Compound	Space group	System	Method	Result	measured
In4GaAl2P7	R3m	P = 2 GPa	GGA-PBE	m_e* 0.12 m_e	-
Ba2CoMoO6	Fm-3m	-	GGA-PBE	density of states N(E) averaged over approximately E_F ± 0.2 eV 0.464 states/eV per atom; spin polarization near E_F -99.97 %; largest local spin magnetic moment μ_spin 2.586 Bohr magnetons	ordered moment 2 μB (for Co, 4 K, neutron diffraction)